* Sn$_2$NiCu$_2$Ag$_3$ (Pmm2), (001) biaxial strain, ε = -0.75%: DFT (LDA) average DOS within approximately ±0.2 eV of the Fermi level 0.341 states/eV per atom, ΔE vs. the undeformed cell 0.772 meV/atom, half-trace of the in-plane stress tensor (compression negative) -1.106 GPa
* zinc metasilicate (R3m): MACE-MPA-0+D3(BJ) (machine-learned potential) (remark: without LO-TO splitting) maximum zone-center phonon frequency (no LO-TO splitting) 684 cm⁻¹
* face-centered cubic titanium: revPBE atomic volume 17.7 Å3/atom; vs experimental value: Ti (P63/mmc): volume 17.66 Å³/atom (diffraction)
* B2 RhMg: MACE-MPA-0 (machine-learned potential) (remark: without LO-TO splitting) maximum zone-center phonon frequency (no LO-TO splitting) 248 cm⁻¹